DFT results

HISS gives a Mg-on-Li substitution (MgLi) in Li2BaAs2 [I4/mmm, no. 139] (1 out of 18) (remark: doubtful) a net spin magnetization integrated over the cell of 1 μB.

optB88-vdW predicts that the (110) surface of ScAuZnIn [F-43m] (11.7 Å film) (remark: doubtful: it includes the strain energy of another functional's geometry) has a surface energy γ of 0.95 J/m2.

GGA-PBEsol predicts that B substituting for C (site 3 of 5) in HfZr3MoC5 [R3m] (1 in 15) has a substitution energy of 1.15 eV.

PET-OMat-S (machine-learned potential) predicts that a neutral Bi vacancy (VBi) (6-fold site) in MnBi2S4 [C2/m, no. 12] (28-atom cell, chemical potentials of the pure elements) (remark: not the ground state) has a formation enthalpy of 1.35 eV.

r²SCAN predicts that CrMn2Ga [Fm-3m, no. 225] has a near-Fermi-level density of states (DOS, window half-width ≈ 0.4 eV) of 1.380 states/eV per atom, a spin polarization near the Fermi level of -22.90 % and a largest atomic spin magnetic moment of 3.503 μB.

LDA predicts that InAlPSb(010) surface [Cc, no. 9] (17.0 Å thin film) (remark: doubtful: it includes the strain energy of another functional's geometry) has a surface energy γ of 0.72 J/m2.

GGA-PBEsol gives neutral interstitial H (H(i)) in La2Zn3MnGe4 [P-4m2, no. 115] (30 atoms/cell) a near-Fermi-level density of states (DOS, window half-width ≈ 0.4 eV) of 0.393 states/eV per atom, a spin polarization near the Fermi level of -33.98 %, a net spin magnetization integrated over the cell of 9.009 μB and a largest atomic spin magnetic moment of 3.109 μB.

PET-OMat-S (machine-learned potential) predicts that Si [Ia-3] has a mean atomic volume of 18.4 A^3/atom. In experiments on it, the volume is 18.26 Å³/atom (diffraction).